Calculated properties

α-Bi2O3 (P21/c) was studied in GGA-PBE, where its longitudinal wave velocity vl equals 3.01 km/s, its transverse sound velocity vt equals 1.75 km/s and its θD equals 219 K. As measured, Bi2O3 (P21/c) has a Debye temperature of 316 K (α). wolframite-type WZnO4 was studied in r²SCAN+D4, where its longitudinal wave velocity vl equals 5.52 km/s, its transverse sound velocity vt equals 2.70 km/s and its θD equals 404 K. Tl (P63/mmc) was studied in r²SCAN+D4, where its longitudinal wave velocity vl equals 1.93 km/s, its transverse sound velocity vt equals 0.736 km/s and its θD equals 78.2 K. In the lab, it shows a longitudinal speed of sound of 1630 m/s (hcp), a transverse speed of sound of 480 m/s, or 0.48 km/s and a Debye temperature of 78.5 K (low-temperature value). Within RPBE, Ti3SiC2 (P63/mmc) is found to have a longitudinal wave velocity vl of 8.96 km/s, a transverse sound velocity vt of 5.51 km/s and a θD of 784 K. Measurements on it find a longitudinal speed of sound of 9100 m/s (312 MAX phase), a transverse speed of sound of 5570 m/s (312 MAX phase) and a Debye temperature of 700 K. Within PBE+D3, corundum (Al2O3) is found to have a longitudinal wave velocity vl of 10.6 km/s, a transverse sound velocity vt of 6.23 km/s and a θD of 1001 K. In experiments on it, the longitudinal speed of sound is 11.2 km/s (α), the transverse speed of sound is 6.373 km/s (polycrystal, 298 K, ultrasonic interferometry) and the Debye temperature is 1034 K (corundum). CuV2S4 (Fd-3m) was studied in vdW-DF3-opt2, where its longitudinal wave velocity vl equals 5.84 km/s, its transverse sound velocity vt equals 2.84 km/s and its θD equals 372 K. rutile NiF2 was studied in vdW-DF3-opt2, where its longitudinal wave velocity vl equals 5.91 km/s, its transverse sound velocity vt equals 2.75 km/s and its θD equals 400 K. Experiment gives NiF2 (P42/mnm) a longitudinal speed of sound of 6.147 km/s (rutile, 300 K, isotropic Hill average from single-crystal elastic constants, ultrasonic pulse), a transverse speed of sound of 3.088 km/s (rutile, 300 K, isotropic Hill average from single-crystal elastic constants, ultrasonic pulse) and a Debye temperature of 459 K (single crystal, from elastic constants). rock-salt CdO was studied in r²SCAN+D4, where its longitudinal wave velocity vl equals 5.22 km/s, its transverse sound velocity vt equals 2.57 km/s and its θD equals 366 K. Experimentally, CdO (Fm-3m) has a Debye temperature of 415 K (cubic).